Simulation summary

In4GaAl2P7 (R3m) / GGA-PBE / calculated energy band gap: 1.0 eV
TiSn2S3Se3 (P3m1) / revTPSS / calculated energy band gap: 0.3 eV
Hf2NbN3 (I4/mmm) / WC / calculated energy band gap: 0.0 eV
InGaSe2, sheet / PBE0@PBE / calculated energy band gap: 3.1 eV
Pb3ZrTi2O9 (Pmm2) / HSE03 / calculated energy band gap: 3.3 eV
D024 HfPd3 (P63/mmc) / r²SCAN+SOC / calculated energy band gap: 0.0 eV
hexagonal diamond Si (P63/mmc), uniaxial strain ∥ [1-100]: -0.5% / PBE0 / calculated energy band gap: 1.7 eV; vs measured: unstrained Si (4-layer polytype, P63/mmc): band gap = 1.2 eV (optical transmission)
HfTiO4 (Pc), uniaxial strain ∥ [010]: +3.6% / GGA-PBEsol / calculated energy band gap: 2.8 eV; vs measured: HfTiO4 (orthorhombic, Pbcn): optical gap = 3.42 eV (film, annealed, indirect allowed transition, XPS Hf:Ti 0.38:0.62, optical absorption)
In3GaTe2Se2 (F222), uniaxial strain ∥ [001]: +1% / LAK / calculated energy band gap: 0.4 eV
W4S5Se3 (Pm) / PBE+D3(BJ) / calculated energy band gap: 0.9 eV
HfMoN2 (P-6m2), +1.5% equibiaxial strain in (11-20) / RPBE / calculated energy band gap: 0.0 eV
HfZrSi2O8 (Pmm2) / PBE+D3(BJ) / calculated energy band gap: 2.9 eV
ZrTiO4 (I-4m2), constrained to the HfZrO4 lattice / GGA-PBE / calculated energy band gap: 2.2 eV; vs measured: unstrained ZrTiO4 (alloy, Pbcn): band gap = 3.65 eV (diffuse reflectance at room temperature)
YTaO4 (P-4m2) / TPSS / calculated energy band gap: 2.5 eV; vs measured: YTaO4 (phase not stated): optical gap = 5.1 eV (undoped, absorption and luminescence spectra)
Ga2SeTe2, sheet / HSE / calculated energy band gap: 0.0 eV
delafossite CuAlO2 (R-3m) / GGA-PBE / calculated energy band gap: 1.8 eV